Simulation summary

hybrid DFT (HSE06) gives Ga4 La4 O4 S5 Se3 [Pm, No. 6] an enthalpy of formation of -2.0 eV atom⁻¹.

hybrid DFT (HSE06) predicts that high-cristobalite aluminum phosphate has an enthalpy of formation of -2.8 eV atom⁻¹. Experimentally, AlPO4 (phase not stated) has a formation enthalpy of -1733.8 kJ/mol (single crystal, 298 K).

DFT (r2SCAN) predicts that Cd1 Hg4 S3 Te2 [Cm, No. 8] has an enthalpy of formation of -0.3 eV atom⁻¹.

DFT (PBEsol) gives Br6 In2 Rb1 Y1 [R3, No. 146] an enthalpy of formation of -1.5 eV atom⁻¹.

DFT (r2SCAN) predicts that Bi8 Pd1 Rh3 [C2/m, No. 12] has an enthalpy of formation of -0.1 eV atom⁻¹.

DFT (LDA) predicts that Ga4AlN3As2 [Imm2] has an enthalpy of formation of -0.7 eV atom⁻¹.

hybrid DFT (HSE06) gives C1 Hf1 In1 V1 [P-3m1, No. 164] (remark: doubtful: it includes the strain energy of another functional's geometry) an enthalpy of formation of -0.6 eV atom⁻¹.

vdW-DF-C09 predicts that Cu1 O1 Sc3 [Pm-3m, No. 221] has an enthalpy of formation of -1.4 eV atom⁻¹.

MS1 predicts that In2 Ni1 [P4/mmm, No. 123] has an enthalpy of formation of -0.1 eV atom⁻¹.

hybrid DFT (HSE06) predicts that Pd3In [Pm-3m] has an enthalpy of formation of -0.6 eV atom⁻¹. As measured, Pd3In (I4/mmm) has a formation enthalpy of -212.6 kJ/mol, or -0.5509 eV/atom (powder, 320 K, liquid-tin solution calorimetry).

MS-PBEl predicts that Ag1 Au1 Ba1 Sr1 [F-43m, No. 216] has an enthalpy of formation of -0.4 eV atom⁻¹.

DFT (PBEsol) predicts that aluminum tantalate [C2/m, No. 12] has an enthalpy of formation of -3.0 eV atom⁻¹.